First-principles data

DFT-HSE06 gives the (10-11) surface of AsTe2 (space group P-3m1) (15.0 Å film) (remark: doubtful) a density of states within about 0.2 eV of the Fermi energy of 0.371 states/eV per atom. MS-B86bl predicts that the (100) surface of Np (space group P4/nmm) (9.1 Å film) has a density of states within about 0.2 eV of the Fermi energy of 2.873 states/eV per atom. rev-vdW-DF2 gives a sheet of LiYI4 (space group P2/m) (1 layer) a calculated Eg of 2.23 eV. DFT-r2SCAN gives orthorhombic Fe2Pd6Cu(100) surface (space group Fmmm, No. 69) (5.8 Å thick film) a surface energy of 1.78 J/m2. DFT-r2SCAN predicts that rhombohedral TiNbC(11-20) surface (space group R3m, No. 160) (6.2 Å thick film) has a surface energy of 3.13 J/m2. rVV10 gives a two-dimensional crystal of monoclinic TiSnSe2Te2 (space group P2/m, No. 10) (2 layers thick) a work function Φ of 5.42 eV. DFT-PBEsol predicts that Mg at the In position in tetragonal PdAu2In (space group I-4m2, No. 119) (1-in-8 replacement) has a substitution energy E_sub of -0.90 eV. SCAN+rVV10 predicts that tetragonal CaRh2Si2(100) surface (space group I4/mmm, No. 139) (8.1 Å thick film) has a density of states within about 0.2 eV of the Fermi energy of 0.391 states/eV per atom. DFT (LDA) predicts that rhombohedral V3Mo3Sb2(10-10) surface (space group R32, No. 155) (6.1 Å thick film) (remark: doubtful: it includes the strain energy of another functional's geometry) has a surface energy of 2.49 J/m2. DFT-r2SCAN gives Ca6Cu2PdAu3 (space group Cmmm) a mean atomic volume of 22.7 A^3/atom. Measurements on GeO2 (rutile, P42/mnm) find a band gap of 4.68 eV (10 K, optical absorption). DFT-HSE06 predicts that alpha-cristobalite germania (space group P41212, No. 92) has a calculated Eg^dir of 5.498 eV. HSE03 gives P at the O position in orthorhombic Lu5Sn3O (space group Fmmm, No. 69) (1-in-4 replacement) a density of states within about 0.4 eV of the Fermi energy of 0.504 states/eV per atom. DFT-r2SCAN gives F substituting for N (site 2 of 2) in orthorhombic MgSiN2 (space group Pna21) (1 in 16) a substitution energy E_sub of 1.11 eV. DFT-HSE06 predicts that Pb at the Bi position (3-fold site) in rhombohedral Bi4As3 (space group R-3m, No. 166) (1-in-16 replacement) has a substitution energy E_sub of -0.29 eV. DFT-r2SCAN gives Ge at the Al position in cubic RuCuAl2 (space group Fm-3m, No. 225) (1-in-16 replacement) a substitution energy E_sub of 1.46 eV. HISS gives orthorhombic In3AlP2As2 (space group Amm2, No. 38) a calculated largest energy gap near the Fermi level of 1.788 eV and a calculated energy gap between occupied and unoccupied states of 1.788 eV.